First-principles data

LAK gives Al<sub>3</sub>AgCo (P3m1) (remark: doubtful: it includes the strain energy of another functional's geometry) a formation energy of -0.07 eV/atom.
r2SCAN meta-GGA predicts that PbCd<sub>3</sub> (Pm-3m) (remark: doubtful: the cell and its end members may not have kept one structure) has an energy of mixing from Pb and Cd in the Fm-3m structure of 46.74 meV/atom.
GGA-PBEsol gives Zn<sub>2</sub>HgS<sub>3</sub> (P3m1) (remark: without LO-TO splitting) a highest zone-center phonon of 335 cm-1.
r2SCAN meta-GGA predicts that ordered Zr<sub>0.25</sub>Hf<sub>0.75</sub>N (Pm-3m) has a lowest optical phonon at the zone centre (negative if imaginary) of 145.4 cm⁻¹, an electron-phonon coupling constant λ of 0.917 and an electrons' mean free path at 300 K of 4.464 nm.
DFT-LDA gives ordered IrGe<sub>0.5</sub>Si<sub>0.5</sub> (Fm-3m) (remark: doubtful) a magnetic moment of 0.00 μB/atom.
Experimentally, unstrained Si (Fd-3m) has a volume of 20.02 Å³/atom (diffraction). GGA-PBEsol gives hexagonal diamond silicon (+0.5% strain applied along the [11-20] axis) a volume of 20.1 Å³/atom.
r2SCAN meta-GGA gives PtRuZrSi<sub>2</sub> (I-4m2) a formation energy of -0.93 eV/atom.
GGA-PBEsol gives ordered Mg<sub>0.75</sub>Zn<sub>0.25</sub>O (P4/mmm) (biaxial ε<sub>∥</sub> = -1.6%, (001) plane) a transverse speed of sound in a polycrystal of 5.053 km/s and an elastic Debye temperature of 793.4 K.